| crystal | space group | system | functional | remark | result | experimental value |
|---|---|---|---|---|---|---|
| MgZn5Se2Te4 | P3m1 | - | HSE | - | calculated min. direct gap 1.664 eV; orientationally averaged effective hole mass (harmonic average) 0.355 m0 | - |
| Cd3Ga3Si2SbO14 | P321 | - | GGA-PBEsol | - | median photon energy of the optical transitions 9.139 eV | - |
| Ta2TiSiC4 | P3m1 | - | DFT-LDA | - | DOS within ~0.2 eV of EF 0.474 states/eV per atom | - |
| Au2In4Bi | I4mm | - | r²SCAN | - | DOS within ~0.2 eV of EF 0.386 states/eV per atom | - |
| CaMnAsH | P4/nmm | at 5 GPa | PBEsol+SOC | - | DOS within ~0.2 eV of EF 0.346 states/eV per atom; largest atomic spin magnetic moment 1.736 μB; highest atom-resolved orbital moment mL in absolute value 0.028 μB | - |
| CaV2O2F8 | C2/m | at 1 GPa | r2SCANh | - | calculated band gap 4.43 eV | - |
| Ta2Co | I4/mcm | uniaxially strained by +0.8% along [001] | PET-OMAD-S (machine-learned potential) | - | volume per atom 15.1 Å³ per atom | unstrained Ta2Co (I4/mcm): volume = 15.49 Å³/atom (diffraction) |
| MnSn2TaO8 | Cmmm | - | MACE-MPA-0 (machine-learned potential) | - | volume per atom 12.0 Å³ per atom | - |
| Nb2FeCo2 | Immm | - | GGA-PBEsol | - | magnetic moment 0.37 μB per atom | - |
| Co3Sn4 | R-3m | - | SevenNet-l3i5 (machine-learned potential) | without LO-TO splitting | maximum zone-center phonon frequency (no LO-TO splitting) 142 cm⁻¹ | - |
| CaMg | Pm-3m | - | HSE12s+SOC | - | bulk modulus 25 GPa | - |
| CaFe3O4 | Pm-3m | parallel magnetic moments | PBEsol+SOC | - | calculated band gap 0.00 eV | - |
| NiAs-type IrSn | P63/mmc | +0.75% biaxial strain in the (11-20) plane | HSE | - | calculated band gap 0.00 eV | - |
| UGa | Cmmm | started as Cmcm | r²SCAN | doubtful | DOS within ~0.4 eV of EF 1.241 states/eV per atom; largest atomic spin magnetic moment 2.459 μB; relative total energy (Cmmm phase taken as zero) 1.39 meV/atom | - |
| gurimite (barium orthovanadate) | - | biaxially strained by +1% in the (0001) plane | GGA-PBEsol | - | orientationally averaged effective hole mass (harmonic average) 2.210 m0; strain energy 0.946 meV/atom; mean biaxial stress (tension positive) 1.190 GPa | - |
| AlB2NSb2 | P3m1 | - | r2SCAN+SOC | - | calculated band gap 0.00 eV | - |
| Cr3GaHfSe8 | R3m | uud state | GGA-PBEsol | - | magnetic moment 0.23 μB per atom | - |
| CeCuPb | P63/mmc | - | r²SCAN | doubtful: it relaxed to a cell whose proportions differ from the given one's by over 8% | calculated band gap 0.00 eV | - |
| ordered HfS0.6Se1.2Te0.2 | P3m1 | - | rev-vdW-DF2 | - | ΔEf -1.40 eV/atom | - |
| Co4Al3Ge | P4/mmm | at 10 GPa | DFT-LDA | - | DOS within ~0.2 eV of EF 0.704 states/eV per atom; DOS spin polarization near EF 5.48 %; largest atomic spin magnetic moment 0.261 μB | - |
| Pb2Mg5S4Se3 | R3m | - | MS1 | - | electron effective mass m* 1.05 m0 | - |
| C4H5NO4Se | P-1 | [010] axis strained by +2.4%, remaining dimensions unchanged | r2SCAN+D3(BJ) | doubtful: it relaxed to a cell whose proportions differ from the given one's by over 8% | strain energy 0.289 meV/atom; uniaxial stress (+ tensile, − compressive) 0.356 GPa | - |
| Au6Cu5 | Immm | - | AM05 | - | DOS within ~0.4 eV of EF 0.287 states/eV per atom | - |
| BeHgZn2Se4 | R3m | - | HSE | - | calculated min. direct gap 1.342 eV | - |
| BiTl2FeO6 | R3 | - | GGA-PBEsol | not the ground state | lowest zone-centre optic mode frequency (negative when imaginary) 72.18 cm⁻¹ | - |
| BaZn2Si2O7 | Cmcm | applied [100]–[001] shear of +4.5% | GLLB-SC | - | orientationally averaged effective hole mass (harmonic average) 2.724 m0 | - |
| SnMo3SSe7 | Pm | lattice parameters set to VMo3SSe7 values | GFN1-xTB (tight binding) | - | DOS within ~0.4 eV of EF 0.315 states/eV per atom | - |
| ordered K0.5Rb2.5AuBr2 | C2/m | - | HSE | - | elastic Debye temperature θD 119.8 K | - |
| HfGeSi2O8 | P3 | biaxially strained by +0.8% in the (0001) plane | r²SCAN | doubtful | orientationally averaged effective hole mass (harmonic average) 2.385 m0 | - |
| NbAu | P4/mmm | biaxially strained by +1% in the (001) plane | HISS | - | DOS within ~0.2 eV of EF 0.506 states/eV per atom; average electron speed at the Fermi level 7.289 10⁵ m/s; strain energy 3.731 meV/atom; mean biaxial stress (tension positive) 3.193 GPa | - |
| Pb4CdTe5 | C2/m | - | HSE | - | unit cell dimension a 15.06 angstrom; length of lattice vector b 4.543 angstrom; c 11.12 angstrom; ρ_calc 7.901 g/cc; nearest-neighbor distance averaged over all atoms 3.159 angstrom; conventional unit cell angle β 119.2 deg | - |
| AuSbSe | C2/m | - | GGA-PBEsol | - | volume per atom 24.9 Å³ per atom | - |